Computed values

Q: What does r2SCAN give for Na3SbS3 in P213?
A: The volume is 23.2 Å³/atom.

Q: What does r2SCAN give for AgZr₂ in No. 12?
A: The volume is 21.2 Å³/atom.
In the lab, AgZr2 (I4/mmm) shows a volume of 21.08 Å³/atom (diffraction).

Q: What does r2SCAN give for InO₄V in No. 30?
A: The volume is 11.4 Å³/atom.
Experiment gives InO4V (Cmcm) a volume of 13.53 Å³/atom (diffraction).

Q: What does r2SCAN give for TiMn6Al5 in Immm?
A: The volume is 14.2 Å³/atom.

Q: What does r2SCAN give for Co₁₀CrMn₄Si₅ in No. 166?
A: The volume is 10.9 Å³/atom.

Task: estimate the r2SCAN result for GeK₂O₂S in No. 12.
Answer: volume 21.6 Å³/atom

Q: What does r2SCAN give for CeNiSn₃ in No. 65?
A: The volume is 24.0 Å³/atom.

Task: estimate the r2SCAN result for AgSbAsO6 in C2/c.
Answer: volume 12.0 Å³/atom